Computed values

WTaSSe₃ (space group P3m1, trigonal), neutral Se-on-W antisite, 24-site supercell / optB88-vdW (remark: doubtful: the cells may differ in a second way, such as a distortion that only some of them made, so their differences needn't come from the stated change) / electronic DOS in a window of about ±0.4 eV centered on the Fermi energy: 0.473 states/eV per atom
CrNbGe(101̄0) surface (space group P6̄2m, hexagonal), thickness t = 5.8 Å / DFT-r2SCAN (remark: doubtful: it includes the strain energy of another functional's geometry) / surface energy: 2.62 J/m^2
melonite (nickel ditelluride) / DFT-PBE / volume: 23.2 Å³/atom; vs expt.: volume = 22.94 Å³/atom (diffraction)
NbZr₂CN₂(010) surface (space group Imm2, orthorhombic), thickness t = 9.1 Å / optB88-vdW / electronic DOS in a window of about ±0.2 eV centered on the Fermi energy: 0.355 states/eV per atom